DFT results

According to r2SCAN, averaged at 300 K, over all directions, Ca3Ga2Si3O12 in Ia-3d has a direction-averaged hole mass of 7.41 m_e. At the r2SCAN+rVV10 level, Ga₅Si₂As₅Te₄ in #21 shows a density of 5.14 g/cc, a signed distance to the hull of all other phases (positive above) of 38 meV atom⁻¹ and a cohesive energy per atom of 3.41 eV per atom. At the r2SCAN level, the Ga₃In₅Sr₃BaGe₁₅ (11-20) surface in #146 (remark: perhaps lowered by a distortion) shows a specific surface energy of 0.7 J/m². At the r2SCAN+rVV10 level, In₄TlS₅Br in #31 shows a shear modulus of 21 GPa and a Young's modulus E of 54 GPa. According to HSE06, CuLiTe in #216 has a calculated band gap of 2.0 eV. According to r2SCAN+rVV10, Al₃BeZr₆C₈ in #6 has a magnetic moment of 0.0 μB/atom. At the r2SCAN level, BaGeSi in #109 shows a magnetic moment of 0.0 μB/atom. According to DD-r2SCANH with spin-orbit coupling, silver dicyanamide in #11 has a calculated band gap of 4.9 eV. At the r2SCAN+U level, Nb₃TaNi₄Sb₄O₂₄ in #3 shows a shear modulus of 91 GPa and a Young's modulus E of 237 GPa. According to r2SCAN, Be3CoSe4 in I-42m has a formation enthalpy of -0.8 eV per atom. According to PBEsol, Al₅GaMgSc in #123 has a compression modulus of 79 GPa. According to r2SCAN+rVV10, K3Tc4O12 in P4/mmm has a formation enthalpy of -1.8 eV per atom. At the r2SCAN level, V₂PdK₂O₇ in #15 shows a formation enthalpy of -2.2 eV per atom. According to r2SCAN, NbAsO₄ in #33 has a magnetic moment of 0.0 μB/atom. According to r2SCAN, LaPtRh2O6 in Cmmm has a volume of 12 A^3/atom. At the r2SCAN, with independent particles level, NbTiPbBaO₆ in #216 shows an extinction coefficient k of the film at 248 nm of 1.54 and a thin-film refractive index (n) at λ = 248 nm of 3.18. At the HSE06 level, LiLaInNbN4 in I-4 shows a calculated Eg^dir of 3.56 eV and a calculated band gap with SOC of 3.05 eV. At the r2SCAN level, the (001) surface of Zr8Tc in C2/m shows a specific surface energy of 1.5 J/m². According to Boltzmann equation in PET-MAD, on a structure that the potential relaxed and DFT didn't, Co₄Mg₆Cu₁₃Sb₃O₂₆ in #146 (temperature: 300, grain: 50) has a 4ph share of the total scattering rate of heat-carrying phonons at 300 K (phonon BTE with an ML potential) of 9.0 %, a phonon mean free path at which the normalized cumulative κL reaches 0.5 (BTE with an MLFF, T = 300 K) of 139.1 nm, a 300 K lattice thermal conductivity (LTC) along a from the Peierls–Boltzmann equation using a machine-learned potential of 9.43 W m⁻¹ K⁻¹, a MLIP-based phonon thermal conductivity in the b direction at 300 K from Boltzmann transport theory of 9.43 W m⁻¹ K⁻¹, a lattice thermal conductivity κL in the c direction at 300 K from the phonon BTE with a machine learning interatomic potential of 15.19 W m⁻¹ K⁻¹ and an orientationally averaged lattice thermal conductivity κ_lat with grain-boundary scattering (d = 50 nm, T = 300 K, ML potential, BTE) of 4.35 W m⁻¹ K⁻¹. According to HSE06, CPN3 in I212121 (remark: without LO-TO splitting) has a highest phonon wavenumber at q = 0 (without LO–TO splitting) of 2301 1/cm. According to r2SCAN, Na2Li2B2O5 in Cmcm has a volume of 10 A^3/atom. As measured, it has a volume of 10.07 Å³/atom (296 K, diffraction). According to Boltzmann transport at a constant relaxation time (r2SCAN's bands fitted to HSE06's, with spin-orbit coupling), MoHfTe₂Se₂ in #164 (temperature: 300, bands: hse06, doping: 20) has an n-type Seebeck coefficient S (CRTA, n = 10²⁰ cm⁻³, T = 300 K) of -130 uV/K, an inertial (conductivity) effective mass at 300 K with 10²⁰ electrons/cm³ of 0.48 m_e, a Fermi surface complexity factor at 300 K for an electron concentration of 10²⁰ cm⁻³ of 3.9, a power factor S²σ at optimal electron doping at 300 K for a relaxation time of 10 fs of 10.6 μW/(cm K²), a best-axis power factor S²σ at optimal electron doping at 300 K for a relaxation time of 10 fs of 15.9 μW/(cm K²) and a best-to-worst-axis S²σ ratio at 300 K, at the electron concentration that maximises the best-axis S²σ of 1000. According to HSE06, ordered Sn₀.₅Ge₀.₅O₂ in #65 has a calculated band gap of 3.0 eV. At the r2SCAN+U level, Mg2Ni3O6 in C2 (remark: the magnetic order is undecided) shows a largest atomic magnetic moment of 1.63 μB, a Js of 0.00 T and an energy advantage of parallel spin alignment over the best alternative arrangement of -30 meV per magnetic atom. According to PBEsol, CaY3Te4 in Pm-3m has a magnetic moment of 0.0 μB/atom. At the HSE06 level, RbAgSiTe3 in P213 shows a calculated Eg^dir of 2.09 eV. At the HSE06 with spin-orbit coupling where it matters, over all directions level, ordered GaSb₀.₂₅As₀.₇₅ in #215 shows a CBM effective mass of 0.07 m_e. According to r2SCAN, ZnBe2S3 in Fdd2 has a cutoff MFP giving half of the total lattice thermal conductivity at 300 K by the BTE with the r2SCAN meta-GGA of 346.4 nm, a direction-averaged phonon thermal conductivity of the isotopically pure crystal at 300 K from the Boltzmann transport equation with r2SCAN of 20.51 W m⁻¹ K⁻¹, a r2SCAN BTE 4ph share of heat-carrying phonon scattering at T = 300 K of 4.6 % and a κL(isotopically pure)/κL(natural) − 1 (r2SCAN, 300 K) of 3.4 %. At the r2SCAN level, VCuK₂Se₂S₂ in #5 shows a formation enthalpy of -1.1 eV per atom. At the first-order quasi-harmonic phonons in HSE06 (with r2SCAN's k-mesh correction) level, Hf7ZrO16 in P-1 shows a quasi-harmonic atomic volume at 300 K (HSE06) of 11.68 A^3/atom and a fraction of the positive contribution to thermal expansion canceled by modes with negative Grüneisen parameters at 300 K (HSE06) of 1 %. At the r2SCAN level, AlMg₂F₇ in #12 shows a r2SCAN-calculated ε_inf of 1.84. At the r2SCAN level, Sn₂HfO₆ in #136 shows a magnetic moment of 0.0 μB/atom.